Compound & Space group & Theory & Result & measured \\
\hline
CsVO3 & Pbcm & vdW-DF-cx & E_f -2.46 eV/atom & - \\
hauerite (MnS2) & - & r2SCAN+rVV10 & theoretical VBM–CBM gap 0.98 eV & band gap 2.0 eV (approximate value quoted from Zhou et al.) \\